First-principles data

According to DFT (r2SCAN), Mg4HfPd4 (space group I4/mmm) has a mean atomic volume of 17 A^3/atom. At the DFT (r2SCAN) level, the Cr3Co2O12 (100) surface (space group Pbcn) (on: cation) shows a ΔE_ads(CO) at a metal/metalloid cation site of -1.28 eV, a ΔE_ads(H2O) at a metal/metalloid cation site of -1.34 eV and a CO adsorption energy minus H2O adsorption energy on a metal/metalloid cation of 0.06 eV. At the DFT (r2SCAN) level, the Be3Cu (0001) surface (space group P6_3/mmc) (slab: large) shows an E_ads(Cl) from r2SCAN of -1.27 eV, an OH adsorption energy (r2SCAN) of -1.57 eV and a r²SCAN adsorption energy difference ΔE_Cl − ΔE_OH of 0.30 eV. At the r2SCAN+rVV10 level, CsCuWTe4 (space group I-4) shows a shear modulus G of 13 GPa and a tensile modulus of 31 GPa. According to DFT (r2SCAN), TaIr3Pd2 (space group P-3m1) has a mean atomic volume of 15 A^3/atom. According to DFT (r2SCAN), Ti4GaGe (space group P-6m2) (remark: the magnetic order is undecided) has a max. atomic moment of 0.29 Bohr magnetons, a magnetisation μ0M of 0.10 T and a magnitude of the spin polarization at the Fermi level of 36 %. According to a Pourbaix diagram (r2SCAN, with tabulated energies of ions and oxides), Ga2YLaCa2O8 (space group P2_1/m) (pH: 7) has an energy above the Pourbaix hull at pH = 7 and E = 1.23 V of 0.26 eV/atom, an atomic fraction lost to dissolution or gas evolution at pH 7 and 1.23 V (excluding O and H) of 67 % and a PBR based on oxygen-containing solid products (pH 7, 1.23 V) of 0.3. According to r2SCAN+rVV10, K5(CN2)2(NH2) (space group Pccn) has a self-trapping energy EST of a hole of 0.61 eV and a STH level depth of 1.61 eV. According to DFT (PBEsol), ScO (space group Fm-3m) has a shear modulus G of 110 GPa and a tensile modulus of 278 GPa. At the r2SCAN+rVV10 level, MoSnTiO7 (space group P2_1/c) shows a density ρ of 5.39 g/cm3, a ΔE vs. competing phases of 39 meV/atom and an atomisation energy per atom of 5.83 eV/atom. According to DFT (r2SCAN), the CdAs2 (411) surface (space group I4_122) has a γ_surf of 0.6 J m⁻². According to hybrid DFT (HSE06), ZnMg2O3 (space group Cmc2_1) has a calculated band-gap energy of 4.3 eV. According to DFT (r2SCAN), the Ca23HgSb8B8O24 (11-22) surface (space group P3) has a γ_surf of 0.9 J m⁻². At the DFT (r2SCAN) level, a neutral V vacancy in Gd2V2O2Se3 (space group C2/m) shows a change in net magnetic moment per vacancy of 2.63 Bohr magnetons. According to PBEsol, with faces that a learned potential relaxed and DFT didn't, InP (space group P4_2/mnm) has an energy of formation of a 5 nm nanocrystal based on surface slabs optimised with an ML potential instead of DFT of 0.011 eV/atom. At the r2SCAN+rVV10 level, GaCo2Ta2Sb (space group P-4m2) shows a net spin moment of 0.0 μ_B/atom. At the DFT (r2SCAN) level, the ReIr2O6 (103) surface (space group P4_2/mnm) shows a γ_surf of 1.8 J m⁻². According to DFT (r2SCAN), MgCa3Te4 (space group I4/mmm) has a net spin moment of 0.0 μ_B/atom. According to DFT (r2SCAN), the Sn5PbPd3 (102) surface (space group P4/nmm) has a vacuum work function of 4.3 eV. According to r2SCAN+rVV10, the pyrochlore Nb2Tl2O7 (331) surface (remark: perhaps lowered by a distortion) has a γ_surf of 1.0 J m⁻². When BN (P63/mmc) is measured, the band gap is 6.0 eV (hexagonal (α-BN), approximate). At the HSE06+D3 level, hexagonal BN shows a calculated band-gap energy of 5.0 eV. At the DFT (r2SCAN) level, Pd2La (space group I4/mmm) shows a density ρ of 9.08 g/cm3, a ΔE vs. competing phases of 31 meV/atom, an atomisation energy per atom of 4.87 eV/atom and an electronic density of states at the Fermi level N(EF) of 0.30 per eV per atom. In the lab, Ti9O17 (P-1) shows a volume of 10.45 Å³/atom (diffraction). At the DFT (r2SCAN) level, Ti9O17 (space group Cm) shows a mean atomic volume of 11 A^3/atom. According to DFT (r2SCAN), TaZrO4 (space group P2_1/c) has a ΔHf of -3.2 eV/atom. According to DFT (r2SCAN), Ni3Mn2Si (space group P6_3/mmc) has an incompressibility of 168 GPa. At the hybrid DFT (HSE06) level, BaP10 (space group Cmc2_1) shows a calculated minimum direct band gap of 2.03 eV. At the r2SCAN+rVV10 level, ScSe2 (space group P-3m1) shows a density ρ of 4.58 g/cm3, a ΔE vs. competing phases of 273 meV/atom, an atomisation energy per atom of 4.58 eV/atom and an electronic density of states at the Fermi level N(EF) of 0.73 per eV per atom. According to r2SCANh, CdMg2Sb2 (space group Ibca) has a mean atomic volume of 30 A^3/atom. At the hybrid DFT (HSE06) level, MoNbAlO6 (space group Cmmm) shows a calculated band-gap energy of 1.4 eV. According to r2SCAN+rVV10, the Zn2CuRhSb2 (213) surface (space group I-42d) has a γ_surf of 1.2 J m⁻². According to DFT (r2SCAN), Na3V(SO4)3 (space group R-3) has a ΔHf of -1.9 eV/atom. At the DFT (r2SCAN) level, ErTa7O19 (space group P-6c2) (remark: 4f levels left out) shows a calculated minimum direct band gap of 3.81 eV.